formula; space group; system; method; remark; result; experiment
Bi2S2Te; C2/m; -1.5% uniaxial strain along [100]; r2SCAN+D3(BJ); -; lowest optical phonon at the zone centre (negative if imaginary) 44.39 cm⁻¹; -
AlN₃Sc₂; I4/mmm, No. 139; -; GAM; without LO-TO splitting; top optical phonon 686 cm-1; -
AlGa₂InP₄; I4̄2m, No. 121; -; GGA-PBEsol; -; volume 21.4 Å³/atom; -
spinel MgO₄V₂; Fd3̄m, No. 227; +1.6% uniaxial deformation along [001]; r²SCAN; not the ground state; "density of states within about 0.4 eV of the Fermi level 0.502 states/eV per atom; spin polarisation near the Fermi level 99.63 %; largest spin moment on one atom 1.647 μB; energy relative to the unstrained cell 0.509 meV/atom; uniaxial stress, positive in tension 1.115 GPa"; MgO4V2 (Fd-3m): ordered moment 0.47 μB (for V, the component along c, at a low temperature, by neutron diffraction, on a single crystal)
chalcopyrite BCuSe₂; -; -; AFQMC; -; cohesive energy 3.963 eV/atom; -
Al₅As₅GaSb; P3m1, No. 156; biaxially strained by -1.5% in the (0001) plane; evGW0@r2SCAN; -; calculated smallest direct gap 1.505 eV; -
Al₅Cu₂; C2/m, No. 12; -; HISS; -; volume 14.9 Å³/atom; -
MgAl2O4; Cmcm; +1% uniaxial strain along [001]; rigid-ion Morse (force field); -; "energy relative to the unstrained cell 0.788 meV/atom; uniaxial stress, positive in tension 2.959 GPa"; -
GeHgLi₂Te₄; I4̄2m, No. 121; -; r²SCAN; -; "density 5.306 g/cm³; mean distance to the nearest neighbour 2.666 Å; lattice constant a 6.285 Å; lattice constant c 12.64 Å; mean distance from the Li site to its 4 nearest neighbours 2.722 Å"; -
GaNiTa; F4̄3m, No. 216; biaxially strained by +2% in the (001) plane; HSE; -; lowest optical phonon at the zone centre (negative if imaginary) 187.9 cm⁻¹; -
As₃Cs₂Mg₄Na₂P; I4mm, No. 107; at 2 GPa; r²SCAN; -; change in volume -7.424 %; -
AgAsGa₂Se₂; I4̄m2, No. 119; -; r²SCAN; -; lowest optical phonon at the zone centre (negative if imaginary) 33.99 cm⁻¹; -